Calculated properties

formula & symmetry & system & method & remark & result & experiment \\
\hline
Rb2AsBr5 & I4mm & - & r2SCAN+D4 & - & ΔH$_f$ -1.4 eV per atom & - \\
PtS2 & P63mc & -0.8% biaxial strain in the (0001) plane & LDA & - & strain energy 1.743 meV atom⁻¹; direction-averaged in-plane stress σ$_{ip}$ (positive for tension) -1.866 GPa & - \\
SnSi$_3$ & Imm2, #44 & -1.6% strain applied along the [001] axis & r²SCAN & - & mean atomic volume 23 Å^3/atom & - \\
CdMg$_4$O$_5$ & I$\bar{4}$m2, #119 & shear strain of +2.25% between the [001] and [100] directions & r²SCAN & - & strain energy 1.213 meV atom⁻¹; τ 1.366 GPa & - \\
CdTe & R3m & - & PBEsol & - & ΔH$_f$ -0.4 eV per atom & CdTe (sphalerite, F-43m): formation enthalpy = -24.3 kcal/mol \\
PtPdAgIn & Pmmm & - & r²SCAN & - & frequency of the lowest Γ-point optical mode (negative values denote imaginary frequencies) 90.65 cm-1 & - \\
ZrNi2Si2 & I4/mmm & +2.4% biaxial strain in the (001) plane, other dimensions held & SevenNet-l3i5 (machine-learned potential) & - & strain energy 17.16 meV atom⁻¹; direction-averaged in-plane stress σ$_{ip}$ (positive for tension) 7.732 GPa & - \\
AuAg$_2$Zn & P4/mmm, #123 & in the AuCu$_2$Zn lattice & HSE06 & - & density of states within about 0.2 eV of the Fermi energy 0.221 states/eV per atom; average v$_F$ 13.14 10⁵ m/s & - \\
Mg$_2$AgZn$_2$Hg & C2/m, #12 & (001) in-plane biaxial strain of +2.25%, no out-of-plane cell relaxation & r²SCAN & doubtful & strain energy 9.974 meV atom⁻¹ & - \\
Mg$_2$Sc$_2$MoWO$_8$ & C2/m, #12 & - & r²SCAN & not the ground state; doubtful: a reported test of magnetic order or of stability may not show what is said of it & net spin moment 0.0 μB per atom & - \\
BaLaHf2O6 & P4/mmm & - & PBEsol & - & K$_0$ 175 GPa & - \\
In2GaP3 & R3 & - & LC-ωPBE & - & theoretical min. direct gap 6.261 eV & - \\
YZrZn$_2$ & P4/mmm, #123 & - & r²SCAN & - & density of states within about 0.4 eV of the Fermi energy 0.701 states/eV per atom & - \\
GaAl4N5 & Immm & -1.5% uniaxial strain along [010] & r²SCAN & without LO-TO splitting & highest-frequency Γ mode without LO–TO splitting 796 cm-1 & - \\
Li$_2$Zn$_2$AsP & Cm, #8 & - & PBEsol & doubtful & ε$_∞$ (isotropic average) 12.66; static refractive index n(0) averaged over directions 3.558 & - \\
BaNbP$_2$O$_8$ & C2/m, #12 & - & PBEsol & - & mean atomic volume 14 Å^3/atom & - \\
Rb$_2$PdCuCl$_6$ & Fm$\bar{3}$m, #225 & - & SevenNet-l3i5 (machine-learned potential) & - & mean atomic volume 25 Å^3/atom & - \\
Zn$_2$In$_2$O$_5$ & R3m, #160 & - & PBEsol & - & average electron effective mass 0.14 m₀ & - \\
β-silicon nitride & P6$_3$/m, #176 & -2.25% strain applied along the [11$\bar{2}$0] axis & r2SCAN+D3(BJ) & - & theoretical min. direct gap 5.146 eV & unstrained Si3N4 (Fd-3m): band gap = 4.85 eV (powder, soft X-ray emission and absorption) \\
Pt$_4$Pd$_6$LiAu & I4/mmm, #139 & - & AM05 & - & density of states within about 0.4 eV of the Fermi energy 1.325 states/eV per atom & - \\
HfWGeSi3 & P4mm & - & BEEF-vdW & - & density of states within about 0.2 eV of the Fermi energy 0.278 states/eV per atom & - \\
A15 V$_3$Al & - & +1.5% strain applied along the [110] axis & mBEEF & doubtful: the cell isn't fully relaxed & mean atomic volume 14 Å^3/atom & - \\
InGaAs$_2$ & P3m1, #156 & - & HSE06 & - & theoretical bandgap energy 0.4 eV & Ga0.5In0.5As (alloy, F-43m): band gap = 0.75 eV \\
TiMoGe2Si2 & Amm2 & - & r²SCAN & - & mean atomic volume 15 Å^3/atom & - \\
Ir3Rh & Pm-3m & - & N12 & - & density of states within about 0.2 eV of the Fermi energy 1.104 states/eV per atom; orientationally averaged unscreened plasma frequency 9.774 eV; mean ρ$_0$ × λ over crystal directions 3.777 10⁻¹⁶ Ω m² & - \\
HgCd3S2Te2 & P3m1 & - & WC & - & ΔH$_f$ -0.4 eV per atom & - \\
B$_7$PSb$_6$ & I$\bar{4}$m2, #119 & - & M06-2X & - & theoretical bandgap energy 2.7 eV & - \\
YAu$_3$P & P4mm, #99 & - & PBEsol & - & mean atomic volume 19 Å^3/atom & - \\
Ba$_2$AuCu & Amm2, #38 & - & PET-MAD-S 1.6 (machine-learned potential) & - & ΔH$_f$ -0.4 eV per atom & - \\
LaFClI & R3m, #160 & (0001) in-plane biaxial strain of +1.5%, no out-of-plane cell relaxation & PBEsol+D3 & - & theoretical min. direct gap 3.035 eV & - \\
HfPt$_2$Se$_5$Te & P3m1, #156 & -1.6% (0001) biaxial strain & HSE06+D3(BJ) & - & theoretical min. direct gap 1.327 eV & - \\
Mg$_4$Pt$_3$AuAlGa & P1, #1 & - & PBEsol & - & mean atomic volume 18 Å^3/atom & - \\